DFT results

thallium telluride (Tl₂Te₃) in Cc, No. 9; r2SCAN-L; unit-cell edge length a 12.168 Å; b 6.864 Å; length of lattice vector c 10.495 Å; ∠(a, c) 122.31 deg
europium magnesium antimonide (EuMg₂Sb₂) in P3̄m1, No. 164; revPBE+D3; unit-cell edge length a 4.628 Å; length of lattice vector c 7.468 Å [measured: a = 4.686, c = 7.723 Å (trigonal CaAl2Si2-type, 300 K, powder XRD)]